Calculated properties

Th2PI2 [P-3m1, #164] by r2SCAN+rVV10 => closest Th–P contact distance 2.84 Å, closest Th–I contact distance 3.27 Å
NaZn2(SeO3)2(OH) [Pnma] by r2SCAN meta-GGA => volume per atom 12.9 Å³ per atom [lab value: volume 12.97 Å³/atom (298 K, diffraction)]
HfCuZn2 [Cmcm] by r2SCAN meta-GGA => Re(ε) at 633 nm -3.5, Im(ε) at 633 nm 13
MnZnMg14O16 [Pmmm, #47] by r2SCAN+U => largest local spin moment inside an integration sphere 4.14 Bohr magnetons
Cs2Pt3S4 [Fmmm] by r2SCAN+rVV10 => E(VB) − E(VB−1) 0.32 eV
Pt3TiY2Ge4 [P-4m2, #115] by r2SCAN meta-GGA => unscreened intraband plasma energy 3.25 eV, smallest eigenvalue of the unscreened plasma frequency tensor 1.01 eV, lowest plasmon frequency 16.47 eV, α_s (opaque sample) 46 %, daylight transmittance of a 10 nm film 26 %, hyperbolic spectral bandwidth Δ(ħω) 0.00 eV
FeZnCa2Si4O12 [C2, #5] by r2SCAN+U => ΔE_f -2.94 eV atom⁻¹
V3Mg2O8 [C2/m, #12] by r2SCAN+U => computed bandgap 0.87 eV
RaLi2Se2 [I4/mmm, #139] by r2SCAN meta-GGA => mean atoms-in-molecules (AIM) basin volume for Li 3.7 Å3, mean atoms-in-molecules (AIM) basin volume for Ra 31.5 Å3, mean atoms-in-molecules (AIM) basin volume for Se 41.0 Å3
Au5Pd6Hf [Cmmm, #65] by r2SCAN meta-GGA => average partial charge on hafnium by Bader partitioning 1.93 e, average partial charge on palladium by Bader partitioning -0.13 e, average partial charge on gold by Bader partitioning -0.23 e
PuCuAgS3 [P-1, #2] by r2SCAN meta-GGA => Ag-4d N(E_F) per eV per Ag atom 0.015, Cu-3d N(E_F) per eV per Cu atom 0.21, Pu-6d N(E_F) per eV per Pu atom 0.048, Pu-5f N(E_F) per eV per Pu atom 1.69, S-3p N(E_F) per eV per S atom 0.10
TiCuP [Pnma] by r2SCAN meta-GGA => interband ε_2 at 0.5 eV 63, interband ε_2 at 0.75 eV 43, interband ε_2 at 1 eV 33, interband ε_2 at 1.25 eV 27, interband ε_2 at 1.5 eV 24, interband ε_2 at 2 eV 14
Sr2CN2I2 [C2/m, #12] by r2SCAN+rVV10 => average partial charge on strontium by Bader partitioning 1.59 e, average partial charge on carbon by Bader partitioning 1.71 e, average partial charge on nitrogen by Bader partitioning -1.67 e, average partial charge on iodine by Bader partitioning -0.77 e
C2H4F7OSb [P2_1/c, #14] by r2SCAN+rVV10 => zz component of the Sb electric-field-gradient tensor in its principal axis system -1.74 ×10²¹ V/m², η of the EFG at Sb 0.29, unsigned quadrupole coupling constant (QCC) of Sb 22.8 MHz, maximum antimony nuclear quadrupole resonance (NQR) frequency 6.73 MHz, zz component of the O electric-field-gradient tensor in its principal axis system 12.2 ×10²¹ V/m², η of the EFG at O 0.57
IrRb3F7 [Cm, #8] by r2SCAN meta-GGA => magnetization 0.056 T
NbSrSi2O7 [C2, #5] by r2SCAN meta-GGA => zz component of the Sr electric-field-gradient tensor in its principal axis system 10.3 ×10²¹ V/m², η of the EFG at Sr 0.84, unsigned quadrupole coupling constant (QCC) of Sr 76.0 MHz, maximum strontium nuclear quadrupole resonance (NQR) frequency 11.9 MHz, zz component of the Nb electric-field-gradient tensor in its principal axis system 4.93 ×10²¹ V/m², η of the EFG at Nb 0.07